Computed values

1. Sc₂Ni₂SnTe (R3m): GW (G₀W₀@PBE) calculated smallest direct gap 1.046 eV
2. ordered Ge₀.₁₂₅Si₀.₈₇₅ (R3m): DFT-PBEsol calculated smallest direct gap 1.252 eV
3. Na₃Cl₂Br (P-6m2), biaxially strained by +3% in the (0001) plane, cell otherwise fixed: DFT-PBEsol calculated smallest direct gap 3.813 eV
4. LaYAl2O6 (R32), +3.6% uniaxial strain along [11-20]: PBE0+D3(BJ)-ATM (remark: doubtful: the cells may differ in a second way, such as a distortion that only some of them made, so their differences needn't come from the stated change) calculated smallest direct gap 6.679 eV
5. W3MoS6Se2 (Imm2), -1% biaxial strain in the (010) plane: GFN1-xTB (tight binding) calculated smallest direct gap 1.286 eV
6. HfSnO₄ (P-4m2): DFT-r2SCAN calculated smallest direct gap 2.461 eV
7. ordered MoS₀.₅Se₁.₅, freestanding sheet, +3% uniaxial strain along the shortest lattice vector: DFT-PBEsol calculated smallest direct gap 1.480 eV
8. W₂Mo₂S₃Te₅ (Pm), biaxially strained by -3.6% in the (001) plane, cell otherwise fixed: PBE0@PBE calculated smallest direct gap 1.701 eV
9. BaBr2 (Pnma), on the lattice of BaI2: HSE06@PBE calculated smallest direct gap 5.072 eV
10. LiBiV₂O₇ (C2): DFT-PBEsol calculated smallest direct gap 2.429 eV
11. 2H delafossite GaCuO₂: HSE06+D3(BJ)-ATM calculated smallest direct gap 3.494 eV [observed: GaCuO2 (Pna21): band gap = 1.47 eV (powder, diffuse reflectance absorption edge)]
12. BaSrHf₂O₆ (P4/mmm), at a pressure of 12 GPa: WC calculated smallest direct gap 3.822 eV